Computed values

compound & symmetry & case & functional & remark & result & experiment \\
\hline
ThOTe & P4/nmm, #129 & - & LDA & - & volume 21 Å³/atom & volume 21.47 Å³/atom (diffraction) \\
PtSb & F-43m & - & r²SCAN & - & density of states within about 0.2 eV of the Fermi level 0.665 states/eV per atom; mean Fermi velocity 8.413 10⁵ m/s; energy relative to the P63/mmc structure 263.1 meV/atom & - \\
ZrO2 & C2/m & - & rigid-ion Morse (force field) & - & volume 15 Å³/atom & ZrO2 (P21/c): volume 11.88 Å³/atom (diffraction) \\
ordered Hf$_{0.5}$Zr$_{0.5}$CuSi$_2$ & P4mm, #99 & (001) biaxial strain, ε = +2% & GGA-PBE & - & lattice constant a 3.774 Å; lattice constant c 8.873 Å; density 6.691 g/cm³; mean distance to the nearest neighbour 2.580 Å; shortest distance from Hf to its first shell of neighbours 2.781 Å; longest distance from Hf to its first shell of neighbours 2.988 Å & - \\
ZrCo$_3$B$_2$ & P6/mmm, #191 & - & optB88-vdW & - & density of states within about 0.2 eV of the Fermi level 0.527 states/eV per atom & - \\
Hf2CN & R-3m & -3% biaxial strain in the (0001) plane, other dimensions held & GGA-PBEsol & - & mean distance to the nearest neighbour 2.226 Å; shortest distance from N to its first shell of neighbours 2.240 Å; longest distance from N to its first shell of neighbours 2.240 Å & - \\
zinc-blende MnN & - & (110) biaxial strain, ε = +2% & PET-OMat-S (machine-learned potential) & - & energy relative to the unstrained cell 5.768 meV/atom; mean in-plane stress, positive in tension 4.839 GPa & - \\
ordered GeS$_{0.25}$Se$_{0.5}$Te$_{0.25}$ & Pm, #6 & uniaxial [010] strain of +0.5% & rev-vdW-DF2 & - & volume 24 Å³/atom & - \\
ordered In$_{0.8}$Al$_{0.2}$P & R3m, #160 & - & r²SCAN & doubtful: it includes the strain energy of another functional's geometry & energy of formation -0.4 eV/atom & - \\
ordered Ga$_{0.5}$AlIn$_{0.5}$O$_3$ & Cm, #8 & (001) biaxial strain, ε = +1% & MACE-MPA-0 (machine-learned potential) & - & volume 11 Å³/atom & - \\
stishovite (SiO$_2$) & P4$_2$/mnm, #136 & - & r²SCAN+D3(BJ) & - & energy relative to the P6322 structure 71.96 meV/atom & - \\
ordered K$_{0.5}$Na$_{0.5}$I & R$\bar{3}$m, #166 & (0001) biaxial strain, ε = +1.5% & PET-MAD-S 1.6 (machine-learned potential) & - & lowest optical phonon at the zone centre (negative if imaginary) 52.94 cm⁻¹ & - \\
Sr$_2$HfPbO$_6$ & Fm$\bar{3}$m, #225 & - & r²SCAN & - & lattice constant a 8.331 Å; density 7.547 g/cm³; mean distance to the nearest neighbour 2.230 Å; shortest distance from O to its first shell of neighbours 2.040 Å; longest distance from O to its first shell of neighbours 2.125 Å & - \\
Cu2GaAlSe4 & I-4 & -1% uniaxial strain along [001] & GGA-PBE & - & volume 22 Å³/atom & - \\
InVCSn & P3m1 & at 0.5 GPa & GGA-PBE & - & volume 20 Å³/atom & - \\
ordered Ga$_{0.5}$Al$_{0.5}$N & Pmn2$_1$, #31 & - & SevenNet-l3i5 (machine-learned potential) & - & volume 11 Å³/atom & - \\
Ge$_6$SeTe$_5$ & Cm, #8 & - & SCAN & - & volume 26 Å³/atom & - \\
ordered InP$_{0.25}$As$_{0.75}$ & P$\bar{4}$3m, #215 & uniaxial [111] strain of -0.8% & GFN1-xTB (tight binding) & - & lowest optical phonon at the zone centre (negative if imaginary) 15.99 cm⁻¹ & - \\
Mg2AgCd & Fm-3m & at 8 GPa & r²SCAN & - & lowest optical phonon at the zone centre (negative if imaginary) 103.0 cm⁻¹ & - \\
CuF$_2$ & - & ultrathin sheet, in the AgF$_2$ lattice & r²SCAN & - & ionization energy 7.9 eV & - \\
Ti$_3$HfCP$_3$ & R3m, #160 & uniaxial [0001] strain of -4.5% & r²SCAN & - & density of states within about 0.2 eV of the Fermi level 0.501 states/eV per atom & - \\
PbZnSe$_2$ & P3m1, #156 & - & rev-vdW-DF2 & - & energy of formation -0.5 eV/atom & - \\
NiAs-type CrTe & P6$_3$/mmc, #194 & - & GGA-PBE & - & net moment 1.9 μB/atom & saturation moment per atom 1.2 μB \\
WMoTe4 & Pmmn & - & r²SCAN+rVV10 & doubtful: it includes the strain energy of another functional's geometry & energy of formation -0.2 eV/atom & - \\
Li$_2$AgCl$_3$ & Immm, #71 & (100) biaxial strain, ε = +0.8% & GGA-PBEsol & - & mean electron mass 0.42 m_e & - \\
HgBrI & P$\bar{4}$m2, #115 & - & PBE+D3(BJ) & - & volume 36 Å³/atom & - \\
NiFe2 & Fm-3m & - & LDA & - & energy of formation 0.6 eV/atom & - \\
ordered In$_{0.6}$Ga$_{0.4}$P$_{0.6}$As$_{0.4}$ & Imm2, #44 & (001) biaxial strain, ε = +1% & SevenNet-l3i5 (machine-learned potential) & - & energy relative to the unstrained cell 1.593 meV/atom; mean in-plane stress, positive in tension 1.006 GPa & - \\
CGeSi$_4$ & P3m1, #156 & - & PET-MAD-S 1.6 (machine-learned potential) & - & shear modulus (Hill average) 62.31 GPa; Young's modulus (Hill average) 155.9 GPa; elastic constant C11 173.9 GPa; elastic constant C12 55.55 GPa; elastic constant C13 60.57 GPa; elastic constant C33 255.0 GPa & - \\
PtCoO$_2$ & R$\bar{3}$m, #166 & uniaxial [0001] strain of +2% & GGA-PBEsol & - & lattice constant a 2.790 Å; lattice constant c 18.09 Å; density 11.69 g/cm³; mean distance to the nearest neighbour 1.925 Å; shortest distance from Pt to its first shell of neighbours 2.020 Å; longest distance from Pt to its first shell of neighbours 2.020 Å & unstrained PtCoO2 (delafossite, R-3m): a = 2.82, c = 17.8 Å \\
B19 WIr & Pmma & +1.12% shear strain between [001] and [010] & LAK & - & density of states within about 0.2 eV of the Fermi level 0.576 states/eV per atom; mean Fermi velocity 5.951 10⁵ m/s & - \\
ZnSc$_2$O$_4$ & Fd$\bar{3}$m, #227 & - & SevenNet-l3i5 (machine-learned potential) & - & shear modulus (Hill average) 67.59 GPa; Young's modulus (Hill average) 175.4 GPa; elastic constant C11 214.4 GPa; elastic constant C12 109.1 GPa; elastic constant C44 79.86 GPa; Poisson's ratio (Hill average) 0.297 & - \\